First-principles data

PBE+D3(BJ) predicts that ordered WS1.5Te0.5 [Imm2] (under uniaxial strain of +0.5% in the [100] direction) has a lattice constant a of 3.251 Å, a lattice constant b of 25.81 Å, a lattice constant c of 5.554 Å, a density of 8.431 g/cm³, a mean distance to the nearest neighbour of 2.457 Å and a shortest distance from Te to its first shell of neighbours of 2.704 Å. DFT-PBE predicts that zinc blende gallium nitride has a lattice constant a of 4.549 Å, a density of 5.907 g/cm³, a mean distance to the nearest neighbour of 1.970 Å, a shortest distance from Ga to its first shell of neighbours of 1.970 Å and a longest distance from Ga to its first shell of neighbours of 1.970 Å. When it is measured, a = 4.53 Å (zincblende) and the density is 6.095 g/cm³ (zincblende). DFT-PBE gives HfWO5 [I4mm] a lattice constant a of 5.331 Å, a lattice constant c of 9.687 Å, a density of 5.335 g/cm³ and a mean distance to the nearest neighbour of 1.880 Å. DFT-PBEsol predicts that SnSbF [P-6m2] has a lattice constant a of 4.509 Å, a lattice constant c of 3.413 Å, a density of 7.169 g/cm³ and a mean distance to the nearest neighbour of 2.773 Å. PBE+D3(BJ) gives FeNbS4 [P-6m2] (spins ferromagnetic) a lattice constant a of 3.232 Å, a lattice constant c of 11.39 Å, a density of 4.465 g/cm³ and a mean distance to the nearest neighbour of 2.370 Å. DFT-PBEsol predicts that Nb3CN2 [C2/m] (under biaxial strain of -1.5% in the (001) plane) has a lattice constant a of 10.18 Å, a lattice constant b of 3.066 Å, a lattice constant c of 8.832 Å, a density of 8.412 g/cm³, a mean distance to the nearest neighbour of 2.168 Å and a shortest distance from C to its first shell of neighbours of 2.157 Å. DFT-PBEsol gives Ag2TaNbO6 [R3] (under biaxial strain of -1.5% in the (0001) plane) a lattice constant a of 5.397 Å, a lattice constant c of 14.07 Å, a density of 8.223 g/cm³, a mean distance to the nearest neighbour of 2.006 Å, a shortest distance from Ag to its first shell of neighbours of 2.307 Å and a longest distance from Ag to its first shell of neighbours of 2.312 Å. DFT-PBEsol gives La4FeCuO8 [Cmmm] (+0.8% biaxial strain in the (010) plane) a lattice constant a of 5.661 Å, a lattice constant b of 12.44 Å, a lattice constant c of 5.662 Å, a density of 6.690 g/cm³, a mean distance to the nearest neighbour of 2.175 Å and a shortest distance from Fe to its first shell of neighbours of 1.890 Å. DFT-PBE gives Cd2SnZnO4 [Pmm2] a lattice constant a of 3.580 Å, a lattice constant b of 7.485 Å, a lattice constant c of 4.869 Å, a density of 6.019 g/cm³ and a mean distance to the nearest neighbour of 2.088 Å. DFT-PBEsol gives BiPd [Cmc21] (under biaxial strain of -1.6% in the (100) plane) a lattice constant a of 8.974 Å, a lattice constant b of 7.081 Å, a lattice constant c of 10.42 Å, a density of 12.65 g/cm³, a mean distance to the nearest neighbour of 2.852 Å and a shortest distance from Bi to its first shell of neighbours of 2.811 Å. As measured, BiPd (Cmc21) has a = 8.707, b = 7.203, c = 10.662 Å (diffraction, on the paper's own axes). As measured, unstrained BiPd (sobolevskite, P63/mmc) has a density of 11.88 g/cm³ (X-ray density). DFT (LDA) gives GaGeSbTe4 [I-4m2] a lattice constant a of 5.862 Å, a lattice constant c of 11.38 Å, a density of 6.577 g/cm³ and a mean distance to the nearest neighbour of 2.872 Å. DFT-PBE gives ordered Hf0.75Zr0.25N [Cmmm] (under uniaxial strain of +1% in the [001] direction) a lattice constant a of 6.408 Å, a lattice constant b of 9.094 Å, a lattice constant c of 3.249 Å, a density of 11.98 g/cm³, a mean distance to the nearest neighbour of 2.259 Å and a shortest distance from Zr to its first shell of neighbours of 2.307 Å. DFT-PBEsol predicts that AgCu2Al [Imm2] has a lattice constant a of 3.711 Å, a lattice constant b of 3.745 Å, a lattice constant c of 23.19 Å, a density of 8.099 g/cm³, a mean distance to the nearest neighbour of 2.609 Å and a shortest distance from Ag to its first shell of neighbours of 2.636 Å. DFT-r2SCAN gives WMoN2 [Pmm2] a lattice constant a of 2.860 Å, a lattice constant b of 2.872 Å, a lattice constant c of 4.967 Å, a density of 12.53 g/cm³, a mean distance to the nearest neighbour of 2.171 Å and a shortest distance from Mo to its first shell of neighbours of 2.184 Å. DFT-PBE gives SrAl2HfO6 [Imm2] (under biaxial strain of -0.8% in the (001) plane) a lattice constant a of 5.334 Å, a lattice constant b of 7.449 Å, a lattice constant c of 5.273 Å, a density of 6.595 g/cm³, a mean distance to the nearest neighbour of 1.964 Å and a shortest distance from Sr to its first shell of neighbours of 2.315 Å. DFT-PBE predicts that BaCu3Ga4 [P4/mmm] has a lattice constant a of 4.333 Å, a lattice constant c of 8.256 Å, a density of 6.501 g/cm³, a mean distance to the nearest neighbour of 2.669 Å, a shortest distance from Ga to its first shell of neighbours of 2.569 Å and a longest distance from Ga to its first shell of neighbours of 3.064 Å. DFT-PBE predicts that MgZn4O5 [Cm] has a lattice constant a of 10.84 Å, a lattice constant b of 3.276 Å, a lattice constant c of 8.000 Å, a density of 4.921 g/cm³, a mean distance to the nearest neighbour of 1.994 Å and a β of the conventional cell of 119.6 °. DFT-PBE predicts that Sn2Si4C5Ge [P3m1] (under biaxial strain of +1.5% in the (0001) plane) has a lattice constant a of 3.431 Å, a lattice constant c of 16.90 Å, a density of 4.649 g/cm³, a mean distance to the nearest neighbour of 1.994 Å, a shortest distance from Si to its first shell of neighbours of 1.889 Å and a longest distance from Si to its first shell of neighbours of 2.064 Å. DFT-PBEsol gives MnFe3B4 [Pm] (under biaxial strain of +1% in the (001) plane) a lattice constant a of 4.044 Å, a lattice constant b of 2.981 Å, a lattice constant c of 5.288 Å, a density of 6.920 g/cm³, a mean distance to the nearest neighbour of 1.967 Å and a shortest distance from Fe to its first shell of neighbours of 2.121 Å. DFT-PBE predicts that GdCuPb [P63/mmc] has a lattice constant a of 4.643 Å, a lattice constant c of 7.571 Å, a density of 10.06 g/cm³ and a mean distance to the nearest neighbour of 2.881 Å. rev-vdW-DF2 predicts that InAgO [Pma2] (under uniaxial strain of +1.6% in the [010] direction) has a lattice constant a of 6.860 Å, a lattice constant b of 4.083 Å, a lattice constant c of 8.194 Å, a density of 6.908 g/cm³, a mean distance to the nearest neighbour of 2.150 Å and a shortest distance from In to its first shell of neighbours of 2.163 Å. DFT-PBE predicts that PdNi5Sn2 [Pmm2] has a lattice constant a of 4.332 Å, a lattice constant b of 5.506 Å, a lattice constant c of 4.573 Å, a density of 9.702 g/cm³, a mean distance to the nearest neighbour of 2.593 Å and a shortest distance from Ni to its first shell of neighbours of 2.550 Å. DFT-PBE predicts that Co7GeSi [P3m1] has a lattice constant a of 3.970 Å, a lattice constant c of 7.342 Å, a density of 8.503 g/cm³, a mean distance to the nearest neighbour of 2.370 Å, a shortest distance from Co to its first shell of neighbours of 2.313 Å and a longest distance from Co to its first shell of neighbours of 2.989 Å. DFT-PBE gives InScNP [P3m1] (+0.75% biaxial strain in the (0001) plane) a lattice constant a of 3.865 Å, a lattice constant c of 6.191 Å, a density of 4.246 g/cm³, a mean distance to the nearest neighbour of 2.286 Å, a shortest distance from N to its first shell of neighbours of 2.212 Å and a longest distance from N to its first shell of neighbours of 2.250 Å.